Computed values

Q: What does r2SCAN give for Al5 Mo1 (space group P6322)?
A: The density is 4.223 g/cm³, the mean distance to the nearest neighbour is 2.739 Å, the lattice constant a is 4.871 Å, the lattice constant c is 8.836 Å and the shortest distance from Mo to another atom is 2.736 Å.
In experiments on it, a = 4.912, c = 8.86 Å (diffraction). In experiments on Al5 Mo1 (phase not stated), the density is 3.981 g/cm³ (X-ray).

Q: What does r2SCAN give for MgSe (space group R3m)?
A: The density is 3.275 g/cm³, the mean distance to the nearest neighbour is 2.571 Å, the lattice constant a is 4.207 Å, the lattice constant c is 41.00 Å and the mean distance from the Mg site to its 4 nearest neighbours is 2.572 Å.
When MgSe (rock salt, Fm-3m) is measured, the density is 4.21 g/cm³.

Q: What does r2SCAN give for Ge3 N4 Nb3 O6 (space group Amm2)?
A: The density is 5.752 g/cm³, the mean distance to the nearest neighbour is 1.940 Å, the lattice constant a is 9.779 Å, the lattice constant b is 3.939 Å, the lattice constant c is 9.721 Å and the mean distance from the Ge site to its 6 nearest neighbours is 1.987 Å.

Q: What does r2SCAN give for Mo3GaC2 (space group P63/mmc)?
A: The density is 8.504 g/cm³, the mean distance to the nearest neighbour is 2.225 Å, the lattice constant a is 3.075 Å, the lattice constant c is 18.20 Å and the mean distance from the Mo site to its first shell of neighbours is 2.144 Å.

Task: estimate the r2SCAN result for Ag1 Bi1 In2 Ni3 (space group Cm).
Answer: density 9.613 g/cm³, mean distance to the nearest neighbour 2.564 Å, lattice constant a 12.22 Å, lattice constant b 4.192 Å, lattice constant c 5.183 Å and β of the conventional cell 109.9 °

Q: What does r2SCAN give for Ag1 Li1 Ni4 Zr4 (space group P4/mnc)?
A: The density is 7.176 g/cm³, the mean distance to the nearest neighbour is 2.656 Å, the lattice constant a is 7.187 Å and the lattice constant c is 6.401 Å.

Task: estimate the r2SCAN result for Br1 Cl1 Fr5 I3 (space group P-1) (P1 order with 42% unlike pairs).
Answer: density 4.740 g/cm³, mean distance to the nearest neighbour 3.746 Å, lattice constant a 9.378 Å, lattice constant b 10.87 Å and lattice constant c 12.13 Å

Q: What does PBEsol give for Ga1 La3 (space group P4/mmm)?
A: The density is 6.756 g/cm³, the mean distance to the nearest neighbour is 3.299 Å, the lattice constant a is 3.726 Å, the lattice constant c is 8.613 Å and the mean distance from the La site to its first shell of neighbours is 3.570 Å.

Q: What does rev-vdW-DF2 give for Cl1 I1 Ni2 S2 (space group Pmm2)?
A: The density is 4.669 g/cm³, the mean distance to the nearest neighbour is 2.312 Å, the lattice constant a is 3.396 Å, the lattice constant b is 4.678 Å, the lattice constant c is 7.698 Å and the mean distance from the Ni site to its 6 nearest neighbours is 2.351 Å.

Task: estimate the PBEsol result for Fe1 Mn1 Mo1 Zn1 (space group F-43m) (-1.5% biaxial strain in the (001) plane).
Answer: density 9.408 g/cm³, mean distance to the nearest neighbour 2.499 Å, shortest distance from Mn to its first shell of neighbours 2.499 Å, longest distance from Mn to its first shell of neighbours 2.499 Å and strain normal to the (001) plane 2.057 %

Q: What does r2SCAN give for C4 Ge1 Hf4 Sn1 (space group I-4)?
A: The density is 8.951 g/cm³, the mean distance to the nearest neighbour is 2.202 Å, the lattice constant a is 8.233 Å, the lattice constant c is 5.219 Å and the mean distance from the Hf site to its 3 nearest neighbours is 2.168 Å.

Task: estimate the r2SCAN result for La2 Nb1 O6 Sr1 (space group R-3).
Answer: density 5.989 g/cm³, mean distance to the nearest neighbour 2.159 Å, lattice constant a 6.162 Å, lattice constant c 14.02 Å and mean distance from the Nb site to its 6 nearest neighbours 2.050 Å

Q: What does PBEsol give for C1 Ga2 La2 Mn2 (space group C2/m)?
A: The density is 6.956 g/cm³, the mean distance to the nearest neighbour is 2.258 Å, the lattice constant a is 11.10 Å, the lattice constant b is 4.097 Å, the lattice constant c is 7.345 Å and the β of the conventional cell is 129.6 °.

Q: What does r²SCAN+D3(BJ) give for zirconium ditelluride (space group Pa-3)?
A: The density is 6.372 g/cm³, the mean distance to the nearest neighbour is 2.921 Å, the lattice constant a is 7.121 Å and the shortest distance from Zr to another atom is 2.921 Å.
When ZrTe2 (P-3m1) is measured, the density is 6.38 g/cm³.

Task: estimate the r2SCAN result for Al1 As1 In2 N4 (space group Pm).
Answer: density 5.702 g/cm³, mean distance to the nearest neighbour 1.949 Å, lattice constant a 5.605 Å, lattice constant b 3.337 Å, lattice constant c 6.038 Å and β of the conventional cell 91.55 °

Q: What does r2SCAN give for Pd5 Si1 (space group Cmmm)?
A: The density is 10.50 g/cm³, the mean distance to the nearest neighbour is 2.523 Å, the lattice constant a is 2.922 Å, the lattice constant b is 13.48 Å, the lattice constant c is 4.498 Å and the mean distance from the Pd site to its 12 nearest neighbours is 2.811 Å.
In the lab, Pd5 Si1 (monoclinic, P21) shows a density of 10.76 g/cm³ (calculated from X-ray cell).